First-principles data

DFT-r2SCAN run on Ti4CN3 (Cmmm) finished: distance from titanium to the furthest atom in its first coordination sphere = 2.157 angstrom
EAM (force field) run on Co2Fe5Ni5 (C2/m) (remark: doubtful: it relaxed to a cell whose proportions differ from the given one's by over 8%; without LO-TO splitting) finished: top zone-centre optical mode = 305 1/cm
r2SCAN+rVV10 run on Sn2NiF6 (P-3), spins alternating (0001) planes finished: computed band gap = 2.9 eV
DFT-PBEsol run on L12 Ni3Pt (Pm-3m) finished: computed band gap = 0.0 eV
DFT-PBEsol run on HfInNaF6 (P312), +3% biaxial strain in the (10-10) plane, other dimensions held finished: hole effective mass (harmonic mean over directions) = 1.594 mₑ, strain energy E_s = 2.742 meV atom⁻¹, average in-plane normal stress (+ tensile, − compressive) = 1.247 GPa
DFT-PBEsol run on Ga5Sb2AsS3 (Pmm2) finished: lowest zone-center optical phonon frequency (negative if imaginary) = 40.08 1/cm
DFT-PBEsol run on Cr2NiScO6 (R3) finished: mean atomic volume = 10 Å³/atom
DFT-HSE06 run on cubic pyrochlore calcium pyrotantalate finished: mean atomic volume = 13 Å³/atom [measured: volume 12.67 Å³/atom (diffraction)]
PET-MAD-S 1.6 (machine-learned potential) run on K2Te5 (C2/m) finished: ΔH_f = -0.7 eV atom⁻¹
PET-OMat-S (machine-learned potential) run on Zn4Pd4Mg (I4/mmm) (remark: without LO-TO splitting) finished: top zone-centre optical mode = 302 1/cm
DFT (LDA) run on In5GaP4Sb2 (Pmm2) finished: mean atomic volume = 27 Å³/atom
HSE12s run on Fe4Co4SiGe3 (Cc) (remark: doubtful: it includes the strain energy of another functional's geometry) finished: energy relative to the Pm ordering = -6.024 meV atom⁻¹
DFT-r2SCAN run on ordered CaAl0.5Ga0.5N (P4mm) finished: cell parameter a = 3.550 angstrom, c = 7.580 angstrom, mass density = 3.562 g cm⁻³, average nearest-neighbor distance = 2.028 angstrom
SCAN+rVV10 run on V2Ba3O7 (I4/mmm), no spin finished: near-Fermi-level density of states (DOS, window half-width ≈ 0.4 eV) = 0.359 states/eV per atom
DD-r2SCANH run on ordered Mg0.6Hg0.4Se (I-4m2), +0.75% biaxial strain in the (001) plane finished: computed direct gap E_g,dir = 1.614 eV
N12-SX run on In2SSeTe (Pm) finished: computed direct gap E_g,dir = 1.055 eV
revTPSS run on Pd5YTe (P4/mmm) finished: near-Fermi-level density of states (DOS, window half-width ≈ 0.2 eV) = 0.385 states/eV per atom
DFT-HSE06 run on Pb3ZnSnS5 (R3m) finished: computed band gap = 0.7 eV
DFT-PBEsol run on Sn2RuZr4Hf2 (Amm2) finished: mass density = 9.334 g cm⁻³, average nearest-neighbor distance = 2.835 angstrom, cell parameter a = 3.416 angstrom, length of lattice vector b = 13.81 angstrom, c = 7.996 angstrom, mean distance between the ruthenium site and the 6 closest atoms = 2.643 angstrom
PET-OMAD-S (machine-learned potential) run on NiMo2 (I4/mcm), -0.8% biaxial strain in the (001) plane finished: strain energy E_s = 2.111 meV atom⁻¹, average in-plane normal stress (+ tensile, − compressive) = -3.080 GPa
MACE-MPA-0 (machine-learned potential) run on Al4BNP4 (R3m) finished: ΔH_f = -0.5 eV atom⁻¹
DFT-r2SCAN run on MoW2S6, 2D form finished: electron affinity = 4.2 eV
DFT-PBEsol run on Ru2GdGeC (Cmcm) finished: mean atomic volume = 15 Å³/atom
r2SCAN+SOC run on RuBiK2O6 (Fm-3m) finished: magnetization M = 0.1 Bohr magnetons per atom